formula	space group	theory	remark	result	experiment
chalcopyrite silver gallium sulfide	-	B3LYP	-	mean atomic volume 23 Å³ per atom	volume = 21.30 Å³/atom (diffraction)
α-dicobalt silicide	-	r2SCAN0	-	unit-cell parameter a 4.870 Å; unit cell dimension b 3.909 Å; length of lattice vector c 7.039 Å	a = 4.906, b = 3.729, c = 7.09 Å (powder, Guinier X-ray diffraction, on the paper's own axes)
galena (PbS)	Fm-3m	r2SCAN+rVV10	-	ω_max(Γ) with LO-TO splitting 225 cm^-1; zone-centre longitudinal optic mode frequency 225 cm^-1	zone-centre LO phonon = 212 cm⁻¹ (NaCl type, 300 K)
Hg₃AsS₄Cl	#186	HSEsol	-	unit-cell parameter a 7.420 Å; length of lattice vector c 9.101 Å	a = 7.45, c = 9.022 Å (single crystal, 293 K, single-crystal X-ray diffraction)
skutterudite cobalt triarsenide	-	PBE+D3	-	unit-cell parameter a 8.169 Å	a = 8.206 Å (skutterudite, 298 K)
Ag5IO6	R-3c	B3LYP	-	heat of formation -0.2 eV/atom	-
Cu3PS4	Pmn21	PBE	-	theoretical minimum direct band gap 0.96 eV	-
beryllium telluride	#216	PBE+D3	-	isotropic shear modulus 42.8 GPa; Young's modulus of a randomly oriented polycrystal 104 GPa; polycrystalline Poisson's ratio ν 0.218; C11 103 GPa; C12 41.2 GPa; C13 41.2 GPa	BeTe (F-43m): C11 = 89 GPa (film, Raman frequencies of folded acoustic phonons)
Ca2InNbO6	P21/c	r2SCAN0	-	unit-cell parameter a 5.487 Å; unit cell dimension b 5.684 Å; length of lattice vector c 9.607 Å; unit-cell angle β 124.98 degrees	-
AlB2-type hafnium diboride	#191	BEEF-vdW	-	unit-cell parameter a 3.144 Å; length of lattice vector c 3.491 Å	a = 3.141 Å (hexagonal)
monoclinic nickel diphosphide	-	B3LYP	-	theoretical minimum direct band gap 2.13 eV	band gap = 0.5 eV (monoclinic, polycrystal, thermal gap extrapolated to 0 K, resistivity vs temperature)
pyrochlore ytterbium titanate	-	r2SCAN+rVV10, corrected for spin-orbit coupling	-	heat of formation -3.5 eV/atom	-
LiCu₃TiS₄	#215	PBEsol	-	mean atomic volume 18 Å³ per atom	-
C15 cerium dialuminide	-	PBE0	-	heat of formation -0.6 eV/atom	formation enthalpy = -0.6071 eV/atom (298 K)
CsCl-type ScCu	-	BEEF-vdW, with its ensemble's spread	-	heat of formation -0.3 eV/atom	-
Yb₂CdS₄ thiospinel	-	revPBE	-	spin moment per Yb atom 0.49 Bohr magnetons	-
Ba₂BiInS₅	#36	r²SCAN	-	heat of formation -1.5 eV/atom	-
iron oxychloride	#59	rev-vdW-DF2	in its own antiferromagnetic order	net magnetization 0.0 μB per atom	-
Pb3(B3O7)(NO3)	Pnma	optB86b-vdW	-	theoretical minimum direct band gap 3.03 eV	-
Pb₄(BO₃)₂(SO₄)	#14	r2SCAN+rVV10	-	crystal cohesive energy 5.17 eV/atom	-
TiFe	Pm-3m	B3LYP	-	C33 429 GPa; C44 111 GPa; C66 111 GPa	C44 = 74.9 GPa (B2 (CsCl type), ultrasonic resonance and velocity)
monoclinic double perovskite Sr₂InNbO₆	-	PBE	of the electrons alone, at long wavelengths	index of refraction 2.18; Δn 0.0103	-
rhombohedral antimony telluride	-	r2SCAN0	-	isotropic shear modulus 12.9 GPa; Young's modulus of a randomly oriented polycrystal 32.3 GPa; polycrystalline Poisson's ratio ν 0.250; C11 73.0 GPa; C12 19.6 GPa; C13 9.7 GPa	shear modulus = 18 GPa (polycrystal, 300 K, resonant ultrasound), Young's modulus = 45 GPa (polycrystal, 300 K, resonant ultrasound)
vanadium(III) chloride	#148	vdW-DF2	-	heat of formation -1.5 eV/atom	formation enthalpy = -581 kJ/mol (298 K)